Computed values

crystal & symmetry & case & method & remark & result & experiment \\
\hline
BiSbSe$_{2}$Te & R3m & -0.75% (0001) biaxial strain & revPBE+D3 & - & energy relative to the unstrained cell 0.866 meV/atom; mean in-plane stress, positive in tension -0.601 GPa & - \\
Pb2HfNbO6 & P4/mmm & P4/mmm order with 67% unlike pairs & PBEsol & - & volume 13.6 Å³/atom & - \\
Ba$_{2}$SnTiO$_{6}$ & P4/mmm & -0.8% (001) biaxial strain & PBE & - & volume 13.8 Å³/atom & - \\
Nb$_{2}$W$_{2}$S$_{4}$Te$_{3}$Se & - & free-standing 2D crystal & PBEsol & - & lattice constant a 6.755 Å; lattice constant b 11.72 Å; mean distance to the nearest neighbour 2.501 Å; height between the outermost atoms 3.425 Å & - \\
rhombohedral LaAlO3 & R-3c & - & PBEsol+D3 & doubtful: it includes the strain energy of another functional's geometry & formation energy -3.65 eV/atom & formation enthalpy = -1801.6 kJ/mol, or -3.7345 eV/atom (perovskite, 298 K) \\
Mn$_{2}$Sb$_{2}$Ga$_{2}$O$_{9}$ & Pbam & - & r²SCAN & - & magnetic moment 0.00 μB/atom & - \\
InAl$_{2}$P$_{3}$ & I$\bar{4}$m2 & with the lattice vectors of InAl$_{2}$As$_{3}$ & PBE0@PBE & - & computed band gap 2.76 eV & - \\
Cd$_{3}$PBi & Cmme & - & PET-OMat-S (machine-learned potential) & - & formation energy 0.11 eV/atom & - \\
Fe2CoPd2Ni & Amm2 & +1.5% uniaxial strain along [010] & PET-OMat-S (machine-learned potential) & - & volume 12.8 Å³/atom & - \\
LiCNS & P63mc & - & PBEsol & - & density 1.329 g/cm³; mean distance to the nearest neighbour 1.478 Å; lattice constant a 4.166 Å; lattice constant c 10.81 Å; mean distance from the Li site to its first shell of neighbours 1.917 Å & - \\
PbSnO$_{2}$ & P4mm & +2.4% (001) biaxial strain & LDA & without LO-TO splitting & highest zone-center phonon 416 cm-1 & - \\
Sn$_{5}$Si & P$\bar{3}$m1 & - & PW91 & - & bulk modulus 40 GPa & - \\
lanthanum lutetium oxide & P3m1 & +2% (0001) biaxial strain & HSE03 & - & computed smallest direct gap 5.005 eV & LaLuO3 (Pnma): optical gap = 5.6 eV (at an unstated temperature, on a single crystal) \\
lanthanum zinc titanate & Fm$\bar{3}$m & - & PBEsol & - & computed smallest direct gap 2.689 eV & La2ZnTiO6 (P21/c): band gap = 3.9 eV (powder, diffuse reflectance) \\
ScAlN$_{2}$ & R$\bar{3}$m & - & PBEsol & - & volume 9.8 Å³/atom & - \\
Hf$_{6}$C$_{5}$ & C2/m & +1.6% (001) biaxial strain & PBEsol & - & lattice constant a 5.750 Å; lattice constant b 9.939 Å; lattice constant c 5.631 Å; density 12.42 g/cm³; mean distance to the nearest neighbour 2.247 Å; shortest distance from Hf to its first shell of neighbours 2.224 Å & - \\